Computed values

- iridium sesquisulfide (Pbcn, #60): r²SCAN+rVV10 net magnetization 0.00 μB per atom
- Rb3NaSn4 (Cmcm): PBE average volume per atom 41.3 Å³/atom
- HoScO₂Br₂ (Pmma, #51): r²SCAN+rVV10 (remark: 4f moments left out) net magnetization 0.00 μB per atom
- Mn(NH₃)₂S (Imm2, #44): r²SCAN+rVV10 largest atom-resolved magnetic moment 4.02 Bohr magnetons, saturation magnetisation μ_0M_s 0.00 T, ferromagnetic stabilization energy relative to the lowest competing magnetic order -73 meV per magnetic atom
- La₂HgBi₄ (I4̄m2, #119), no spin: r2SCAN ρ_calc 9.62 g cm⁻³, cohesive energy Ec 3.22 eV atom⁻¹, density of states at the Fermi energy 0.38 per eV per atom
- Pa₂InGe₂ (P4/mbm, #127), no spin: r2SCAN ρ_calc 10.74 g cm⁻³, cohesive energy Ec 4.92 eV atom⁻¹, density of states at the Fermi energy 1.34 per eV per atom
- NaMgN (Pbcm, #57): HSE06, on r²SCAN's cells dE_g/dP (HSE06) 81.8 meV per GPa
- HfTiO4 (I41/a): PBE ΔHf -3.22 eV atom⁻¹ [observed: HfTiO4 (orthorhombic alpha-PbO2 type, disordered, Pbcn): formation enthalpy = -2034 kJ/mol (powder, 298 K, oxide-melt solution calorimetry with tabulated oxide enthalpies)]